{"compound": "orthorhombic TaNb2C3", "space_group": "Immm, #71", "system": "-1% (001) biaxial strain", "method": "PET-OMAD-S (machine-learned potential)", "remark": "without LO-TO splitting", "maximum zone-center phonon frequency (no LO-TO splitting) [cm-1]": 642}
{"compound": "orthorhombic InAl3Sb2As2", "space_group": "Amm2, #38", "method": "PBE+D4", "remark": "without LO-TO splitting", "maximum zone-center phonon frequency (no LO-TO splitting) [cm-1]": 345}
{"compound": "rhombohedral CdZnSeTe", "space_group": "R3m, #160", "method": "Stillinger-Weber (force field)", "remark": "without LO-TO splitting", "maximum zone-center phonon frequency (no LO-TO splitting) [cm-1]": 301}
{"compound": "monoclinic Li3TaNb2O9", "space_group": "Cm, #8", "method": "MACE-MPA-0+D3(BJ) (machine-learned potential)", "remark": "without LO-TO splitting", "maximum zone-center phonon frequency (no LO-TO splitting) [cm-1]": 904}
{"compound": "wurtzite InP", "space_group": "P63mc", "system": "+2% uniaxial strain along [0001], other dimensions held", "expt.": "unstrained InP (zinc blende (B3), F-43m): highest zone-centre phonon 306.9 cm⁻¹ (confocal micro-Raman)", "method": "DFT (r2SCAN)", "remark": "without LO-TO splitting", "maximum zone-center phonon frequency (no LO-TO splitting) [cm-1]": 319}
{"compound": "L12 PtNi3", "space_group": "Pm-3m, #221", "method": "DFT (LDA)", "remark": "without LO-TO splitting", "maximum zone-center phonon frequency (no LO-TO splitting) [cm-1]": 274}
{"compound": "Sn2GeSiO8", "space_group": "Pmmm", "method": "rigid-ion Morse (force field)", "remark": "without LO-TO splitting", "maximum zone-center phonon frequency (no LO-TO splitting) [cm-1]": 937}
{"compound": "cubic AgSe", "space_group": "F-43m, #216", "method": "PET-MAD-S 1.6 (machine-learned potential)", "remark": "without LO-TO splitting", "maximum zone-center phonon frequency (no LO-TO splitting) [cm-1]": 165}
{"compound": "rhombohedral MgHgZn3Se5", "space_group": "R3m, #160", "method": "PET-MAD-S 1.6 (machine-learned potential)", "remark": "without LO-TO splitting", "maximum zone-center phonon frequency (no LO-TO splitting) [cm-1]": 321}
{"compound": "Pd2AuAg", "space_group": "C2/m", "method": "EAM (force field)", "remark": "without LO-TO splitting", "maximum zone-center phonon frequency (no LO-TO splitting) [cm-1]": 188}
{"compound": "rhombohedral InAlO3", "space_group": "R3c, #161", "method": "DFT-PBEsol", "remark": "without LO-TO splitting", "maximum zone-center phonon frequency (no LO-TO splitting) [cm-1]": 676}
{"compound": "AuHgPbP2", "space_group": "Cm", "method": "PET-OMat-S (machine-learned potential)", "remark": "without LO-TO splitting", "maximum zone-center phonon frequency (no LO-TO splitting) [cm-1]": 473}